Calculated properties

formula  symmetry  case  theory  remark  result  experimental value
AgCuAsO4  I-4  -  r²SCAN+D3(BJ)  -  magnetic moment per atom 0.14 μB/atom  -
ordered Ti4Zn0.5Cd0.5  Cmmm  -  PET-MAD-S 1.6 (machine-learned potential)  -  G_Hill 37.44 GPa; E_VRH 99.67 GPa; maximum zone-centre vibrational frequency of the computational cell 241.9 1/cm; energy of mixing ΔE_mix (reference states: Ti4Zn and Ti4Cd, both in space group I4/mmm) 16.61 meV atom⁻¹; isotropic Poisson ratio (VRH) 0.331; vL (polycrystal) 5.259 km s⁻¹  -
Nb4RuAlC2  P-6m2  -  PET-OMat-S (machine-learned potential)  -  frequency of the lowest Γ-point optical mode (negative values denote imaginary frequencies) 62.36 1/cm  -
ordered Hg0.25Mg0.75Te  Amm2  uniaxial strain ∥ [001]: +2%, transverse dimensions constant  SevenNet-l3i5+D3(BJ) (machine-learned potential)  -  strain energy 1.749 meV atom⁻¹; stress along the uniaxial loading direction (positive for tension) 0.825 GPa  -
1T-hafnium(IV) sulfide  P-3m1  -  PBEsol on HSE06 bands with spin–orbit coupling  -  μh,ab (300 K) 9.247 cm2/V·s; mobility of holes in the c direction at 300 K 46.95 cm2/V·s; hole mobility along the stress direction at 300 K 9.247 cm2/V·s; μp (⊥ stress, avg., 300 K) 28.10 cm2/V·s  -
FeBaSO6  P312  -  DFT-r2SCAN  without LO-TO splitting  maximum zone-center phonon frequency (no LO-TO splitting) 790 1/cm  -
W3Ti  P4/mmm  -  HISS  -  DOS near EF (about ±0.2 eV) 0.676 states/eV per atom; ⟨vF⟩ 6.000 10⁵ m/s  -
CdSr2I6  P-31m  external pressure of 1.5 GPa  rev-vdW-DF2  -  frequency of the lowest Γ-point optical mode (negative values denote imaginary frequencies) 12.72 1/cm  -
Zn2Pd2Ca  I4/mmm  -  DFT-HSE06  without LO-TO splitting  maximum zone-center phonon frequency (no LO-TO splitting) 183 1/cm  -
PbHf2Sr3O9  P-3m1  in the Ba3Hf2PbO9 lattice  PBEsol0  -  calculated direct band gap 5.607 eV  -
Sc6Mg2NO  Fm-3m  -  WC  -  formation enthalpy -1.10 eV atom⁻¹  -
Pb6S2SeTe3  C2/m  -  DFT-r2SCAN  -  volume per atom 31.0 Å³ per atom  -
LaCuOTe (lanthanum copper oxytelluride)  P4/nmm  in the AcCuOTe lattice  HISS  -  frequency of the lowest Γ-point optical mode (negative values denote imaginary frequencies) 37.71 1/cm  -
Ga2Se2Te  I41md  -4.5% biaxial strain in the (110) plane, other dimensions held  DFT-PBEsol  without LO-TO splitting  maximum zone-center phonon frequency (no LO-TO splitting) 302 1/cm  -
ordered Zr0.5Ti0.5NiGe2  P4mm  -  DFT-PBEsol  -  formation enthalpy -0.59 eV atom⁻¹  -
Mn3MgSTe3  Amm2  -  DFT-HSE06  not the ground state  magnetic moment per atom 1.88 μB/atom  -
ordered K1.5Na0.5Te  P-4m2  -  HSEsol  -  calculated direct band gap 2.765 eV  -
weberite-type La3TaO7  Cmcm  -  r²SCAN+D3(BJ)+SOC  -  volume per atom 14.8 Å³ per atom  -
ordered Li0.5Na0.5AlS2  I-4  -  DFT-r2SCAN  doubtful: two programs disagree under PBEsol  hole effective mass mh* harmonically averaged over directions 1.948 m_e  -
HfNb3CN3  P3m1  on the lattice of HfZr3CN3  r²SCAN+SOC  -  DOS near EF (about ±0.2 eV) 0.355 states/eV per atom  -
In2Ga2AlN5  R3m  -  DFT-PBEsol  -  formation enthalpy -0.43 eV atom⁻¹  -
CsSiS3  P-1  uniaxial strain ∥ [100]: -0.75%  DFT-PBEsol  -  frequency of the lowest Γ-point optical mode (negative values denote imaginary frequencies) 51.40 1/cm; ε∞ (isotropic average) 4.776; mean long-wavelength refractive index 2.185  -
ordered BaZr0.5Ti0.5N2  P4mm  -  DFT-PBEsol  -  frequency of the lowest Γ-point optical mode (negative values denote imaginary frequencies) 78.41 1/cm  -
Mo2N  I41/amd  -  DFT-PBEsol  -  frequency of the lowest Γ-point optical mode (negative values denote imaginary frequencies) -51.84 1/cm  -
B2 RuV  -  -  MS1  -  DOS near EF (about ±0.2 eV) 1.536 states/eV per atom; ⟨vF⟩ 3.289 10⁵ m/s  -
ordered Ba0.25Sr0.5Ca0.25Te  Cmmm  -  PBEsol+D3(BJ)-ATM  -  static dielectric constant 11.6  -
ordered Mg0.4Zn0.6O  I-4m2  external pressure of 3 GPa  PET-OMAD-S+D3(BJ) (machine-learned potential)  -  lattice thermal conductivity (κxx + κyy + κzz)/3 at 300 K 24.24 W/(m K); phonon thermal conductivity perpendicular to the c-axis at 300 K 29.18 W/(m K); average lattice thermal conductivity of the isotopically pure crystal at 300 K 25.87 W/(m K)  -
BiMgNa  R-3m  -  DFT-PBEsol  without LO-TO splitting  maximum zone-center phonon frequency (no LO-TO splitting) 231 1/cm  -
Ba4SbAs3O14  C2/m  -  DFT-PBEsol  -  hole effective mass mh* harmonically averaged over directions 1.410 m_e; G_Hill 76.47 GPa; E_VRH 193.3 GPa; maximum zone-centre vibrational frequency of the computational cell 736.4 1/cm; isotropic Poisson ratio (VRH) 0.264; vL (polycrystal) 6.158 km s⁻¹  -
tiemannite (mercury(II) selenide)  -  uniaxial strain ∥ [111]: -0.5%  PBEsol+D3(BJ)  without LO-TO splitting  maximum zone-center phonon frequency (no LO-TO splitting) 137 1/cm  unstrained HgSe (F-43m): highest zone-centre phonon 132 cm⁻¹ (far-infrared reflectivity)
InAl3PSb3  R3m  -3% uniaxial strain along [11-20]  DFT-r2SCAN  -  calculated energy gap 0.55 eV  -
SnCuNi2  I4/mmm  +2% isotropic strain within the (001) plane  DFT-r2SCAN  without LO-TO splitting  maximum zone-center phonon frequency (no LO-TO splitting) 242 1/cm  -